At the revPBE level, the TiSi (010) surface in Cmmm (10.5 Å thick film) (remark: doubtful: it includes the strain energy of another functional's geometry) shows a specific surface energy of 1.00 J m⁻².
At the PET-OMat-S (machine-learned potential) level, the (110) surface of MnPdNiAl in P4mm (4.2 Å film) shows a specific surface energy of 1.46 J m⁻².
According to LDA, Co2PtNi3Si6 in Pm (remark: doubtful: it includes the strain energy of another functional's geometry) has a ΔEf of -0.57 eV/atom.
According to GGA-PBE, the (010) surface of BiSb3S2Te4 in Cm (4.2 Å film) has an ionization potential of 4.70 eV.
According to GGA-PBEsol, the ZrPtGe (110) surface in F-43m (10.8 Å thick film) has an ionization potential of 4.04 eV.
According to PBE+D3(BJ), a two-dimensional crystal of In3Ga5Se8 in Cm (2L) has a calculated bandgap of 1.24 eV.
According to PBE+D3(BJ), a Nb atom occupying a W lattice site in WMoS4 in P-6m2 (1-in-4 replacement) has a substitutional energy of -0.67 eV.
At the PET-OMat-S+D3(BJ) (machine-learned potential) level, Si3Ge3N8 in C2 shows a GH of 126.9 GPa, an E_VRH of 320.1 GPa, a highest Gamma-point phonon wavenumber of the calculated cell of 914.7 cm-1 and a mixing enthalpy with respect to I-43d Ge3N4 and I-43d Si3N4 of 1.499 meV per atom.
According to PET-OMat-S+D3(BJ) (machine-learned potential), neutral interstitial Zr in ZrTiS4 in P-3m1 (referenced to the elemental phases, 24 atoms per supercell, biaxial ε∥ = +1% in (0001)) has a formation energy E_f of -3.34 eV.
Experimentally, CoSi2 (Fm-3m) has a volume of 12.87 Å³/atom (diffraction). According to GGA-PBE, fluorite-type CoSi2 has a V/N of 12.8 Å3/atom.
At the GGA-PBEsol level, Ni substituting for Cu in MoSi2-type Hf2Cu in I4/mmm (under -0.8% of biaxial strain in the (001) plane, 1 in 9) shows a near-Fermi-level density of states (DOS, window half-width ≈ 0.4 eV) of 0.568 states/eV per atom.
At the GFN1-xTB (tight binding) level, Ga5AlN6 in R3 shows a bulk modulus B0 of 98 GPa.